First-principles data

We ran RS-DDH on CsRb3C4O4 (space group Amm2) and found that its calculated electronic band gap is 4.78 eV.
When SnGe2Se2Te (space group Cmc21) is calculated with HSE06 hybrid DFT, the calculated electronic band gap is 1.00 eV.
As measured, Cd2 Se3 Zn1 (alloy, P63mc) has a band gap of 1.99 eV (295 K, photoluminescence). We ran HSE06 hybrid DFT on Cd2 Se3 Zn1 (space group Cmc2₁) and found that its calculated electronic band gap is 1.73 eV.
When S1 Sc4(10-11) (space group R-3m) (5.8 Å slab) is calculated with HSE12s, the calculated electronic band gap is 0.00 eV.
When Ag8 Au1(100) (space group I4/mmm) (17.2 Å slab) is calculated with DFT (PBEsol), the calculated electronic band gap is 0.00 eV.
We ran HSE06 hybrid DFT on RuRh3 (space group I4/mmm) and found that its calculated electronic band gap is 0.00 eV.
When Ge3 Si1 Sn2 (space group I-4m2) is calculated with r2SCAN meta-GGA (remark: doubtful: the gap is so narrow that the bands may be crossed or inverted), the calculated electronic band gap is 0.08 eV.
When Au1 In4 Pd1 (space group P4/mmm) is calculated with HSE06 hybrid DFT, the calculated electronic band gap is 0.00 eV.
When H2 Hf1 Te1 (space group R3m) is calculated with r2SCAN meta-GGA, the calculated electronic band gap is 0.55 eV.
We ran HISS on Pb3 Se1 Sn3 Te5(110) (space group P2/m) (7.7 Å slab) and found that its calculated electronic band gap is 1.08 eV.
We ran DD-RSH-CAM on At1 Ba1 Na1 O6 Sr1 (space group F-43m) and found that its calculated electronic band gap is 4.27 eV.
We ran HSE06 hybrid DFT on Fe1 In4 Ir5 (space group P4/mmm) and found that its calculated electronic band gap is 0.00 eV.